1. CrWRuN<sub>3</sub> [P3m1]: PBEsol cell volume per atom 9.4 Å^3/atom
2. chromium trioxide [Ama2], +1% uniaxial strain parallel to [100]: PBE+D3(BJ) cell volume per atom 14.6 Å^3/atom; vs experimental value: unstrained CrO3 (Ama2): volume 14.71 Å³/atom (diffraction)
3. rock salt magnesium oxide, biaxial ε<sub>∥</sub> = +1.5%, (111) plane: PBEsol unit-cell parameter a 4.244 Å, mass per unit volume 3.502 g/cm^3, average nearest-neighbor distance 2.122 Å, shortest bond length from O to its first coordination sphere 2.122 Å, largest O–ligand distance in the first coordination shell 2.122 Å, (111) out-of-plane strain -0.539 %; vs experimental value: unstrained MgO (face-centered cubic, Fm-3m): a = 4.21 Å (single crystal); unstrained MgO (periclase, Fm-3m): density 3.5 g/cm³
4. Zr4TiN5 [C2/m]: PET-OMat-S (machine-learned potential) lowest ω<sub>opt</sub>(Γ) (< 0 if imaginary) 130.1 cm-1
5. Ni<sub>2</sub>Pt<sub>2</sub>RuSi<sub>4</sub> [P3m1]: MACE-MPA-0 (machine-learned potential) cell volume per atom 14.9 Å^3/atom
6. BiAgSeTe [R3m]: PBEsol (remark: doubtful: the k-points may have missed a band edge, or a crossing of bands) electron band mass 0.33 m₀
7. SnVSe<sub>4</sub>, 2D sheet, uniaxial strain of +2% in the sheet plane, transverse to the shortest primitive vector, no Poisson relaxation: r²SCAN (remark: doubtful) magnetization M 0.15 μB/atom
8. WHfO<sub>5</sub> [Pmn2<sub>1</sub>]: PBE (remark: doubtful: it includes the strain energy of another functional's geometry) formation enthalpy -2.59 eV per atom
9. GeSiN<sub>2</sub>O [Cc], -1% uniaxial strain parallel to [010]: HSE06@PBE calculated energy gap 5.40 eV
10. ordered In<sub>0.5</sub>Ga<sub>0.5</sub>S [R3m], cell parameters taken from InGaSe<sub>2</sub>: PBE+D3(BJ) lowest ω<sub>opt</sub>(Γ) (< 0 if imaginary) 56.72 cm-1
11. 2H-tungsten diselenide, -4.5% biaxial strain in (0001), no Poisson relaxation: HSE03 calculated minimum vertical band gap 1.801 eV; vs experimental value: unstrained WSe2 (P63/mmc): smallest direct gap 1.69 eV (0 K, reflectance of the A exciton)
12. AlScGa<sub>2</sub>O<sub>6</sub> [P4/mmm]: PBE cell volume per atom 11.9 Å^3/atom
13. hafnium nitride [P6<sub>3</sub>/mmc]: r²SCAN DOS near E<sub>F</sub> (about ±0.2 eV) 0.247 states/eV per atom
14. In3AlP2Sb2 [R3m]: SevenNet-l3i5+D3(BJ) (machine-learned potential) lowest ω<sub>opt</sub>(Γ) (< 0 if imaginary) 23.65 cm-1
15. CdI2-type hafnium diselenide, biaxial ε<sub>∥</sub> = +1.5%, (0001) plane: rev-vdW-DF2 electron band mass 0.50 m₀
16. Cd<sub>7</sub>S<sub>2</sub>Se<sub>5</sub> [Immm]: PET-MAD-S 1.6 (machine-learned potential) K<sub>0</sub> 69 GPa